crystal & space group & case & method & remark & result & observed \\
\hline
PSbScTa & P-6m2, No. 187 & uniaxially strained by +2.4% along [0001] & DFT (PBE) & - & DOS near E$_{F}$ (about ±0.4 eV) 0.438 states/eV per atom & - \\
IrMoSi$_{4}$Ti$_{2}$ & Pm, No. 6 & under biaxial strain of -4.5% in the (001) plane, other dimensions fixed & DFT (PBE) & - & mean nearest-neighbour (NN) spacing 2.384 Å; minimum first-shell coordination distance d$_{min}$ of Mo 2.392 Å; longest Mo–X distance (X = first-shell neighbor) 2.592 Å & - \\
NaCl-type potassium iodide & - & uniaxially strained by -1.5% along [110], zero transverse strain & PET-MAD-S 1.6 (machine-learned potential) & - & strain energy 0.669 meV per atom; uniaxial tensile stress (negative in compression) -0.327 GPa & - \\
shandite-type Co$_{3}$InS$_{2}$Sn & - & under biaxial strain of +3% in the (11-20) plane & rev-vdW-DF2 & - & volume 16.6 Å^3/atom & - \\
MoReTe$_{4}$ & C2/m, No. 12 & uniaxially strained by +2.4% along [010] & rev-vdW-DF2 & - & volume 25.4 Å^3/atom & - \\
AgCaF$_{6}$Ni & P-31c, No. 163 & - & PBE+U & - & formation energy -2.62 eV atom⁻¹ & - \\
ordered Ga$_{0.5}$Al$_{0.5}$N & P3m1, No. 156 & under biaxial strain of -0.8% in the (0001) plane & HSE06@PBE & - & computed minimum direct band gap 3.967 eV & - \\
S$_{4}$SnV & Cmmm, No. 65 & 3 GPa & DFT (PBEsol) & - & a 7.929 Å; lattice parameter b 7.968 Å; c-axis lattice parameter 3.709 Å; D$_{calc}$ 4.222 g/cm^3; mean nearest-neighbour (NN) spacing 2.350 Å & - \\
MoNaOS & R3m, No. 160 & - & DFT (PBEsol) & - & DOS near E$_{F}$ (about ±0.2 eV) 0.397 states/eV per atom; average band velocity magnitude at E$_{F}$ 4.482 10⁵ m/s; shear modulus (VRH average) 55.99 GPa; Hill Young's modulus E$_{H}$ 141.9 GPa; C$_{11}$ 216.2 GPa; C$_{12}$ 50.20 GPa & - \\
BrPZn$_{2}$ & - & freestanding sheet, uniaxial ε = -0.75% along the shortest lattice translation & HSE06@PBE & - & computed band gap 1.20 eV & - \\
siderite (FeCO3) & R-3c & +2% biaxial strain in the (11-20) plane & DFT-LDA & - & DOS near E$_{F}$ (about ±0.2 eV) 1.048 states/eV per atom; spin polarization near E$_{F}$ -100 %; largest atomic spin magnetic moment 3.560 Bohr magnetons & unstrained FeCO3 (calcite type, R-3c): ordered moment = 5 μB (for Fe, neutron diffraction) \\
silver(II) oxide & P4$_{2}$/mmc, No. 131 & under biaxial strain of -0.75% in the (001) plane & DFT-LDA & - & volume 13.7 Å^3/atom & unstrained AgO (C2/c): volume = 13.33 Å³/atom (diffraction) \\
Ge$_{2}$HfO$_{8}$Ti & C2/m, No. 12 & under biaxial strain of +2% in the (010) plane & r2SCAN meta-GGA & - & volume 10.7 Å^3/atom & - \\
As$_{2}$Ga$_{3}$P & Cm, No. 8 & uniaxially strained by -1.2% along [001] & PBE+D3(BJ) & - & volume 22.2 Å^3/atom & - \\
BiCl$_{2}$N$_{2}$Sb & Cmmm, No. 65 & - & RPBE & doubtful & DOS near E$_{F}$ (about ±0.2 eV) 0.293 states/eV per atom & - \\
ordered TiSe$_{1.5}$Te$_{0.5}$ & P3m1, No. 156 & at the lattice parameters of Mo$_{2}$Se$_{3}$Te & PBE+rVV10L & - & density of states at the Fermi level 0.664 states/eV per atom & - \\
FeNi & C2/m, No. 12 & - & DFT (PBEsol) & - & volume 10.8 Å^3/atom & FeNi (P4/mmm): volume = 11.49 Å³/atom (diffraction) \\
HfZr3O8 & P1 & +1.5% uniaxial strain along [001] & DFT (PBE) & - & a 5.171 Å; lattice parameter b 5.202 Å; c-axis lattice parameter 5.446 Å; D$_{calc}$ 6.673 g/cm^3; mean nearest-neighbour (NN) spacing 2.086 Å; minimum first-shell coordination distance d$_{min}$ of Hf 2.042 Å & - \\
osbornite (titanium nitride) & - & under biaxial strain of -1% in the (110) plane & PET-MAD-S 1.6 (machine-learned potential) & - & volume 9.4 Å^3/atom & unstrained TiN (Fm-3m): volume = 9.51 Å³/atom (diffraction) \\
Li$_{2}$ScTa & Pmm2, No. 25 & - & DFT (PBEsol) & - & formation energy 0.39 eV atom⁻¹ & - \\
CoIrMo & Imma, No. 74 & - & SevenNet-l3i5 (machine-learned potential) & - & volume 13.8 Å^3/atom & - \\
TlGaPAs & Pmm2 & +1% uniaxial strain along [001] & DFT (PBEsol) & - & volume 24.8 Å^3/atom & - \\
NiAs-type molybdenum mononitride & - & - & MACE-MPA-0 (machine-learned potential) & - & incompressibility 359 GPa & MoN (δ, hexagonal): bulk modulus = 345 GPa \\
tantalum pentoxide & Cmmm, No. 65 & under biaxial strain of +1% in the (100) plane & RPBE & - & computed minimum direct band gap 2.698 eV & unstrained Ta2O5 (Amm2): band gap = 4.0 eV (powder, diffuse reflectance) \\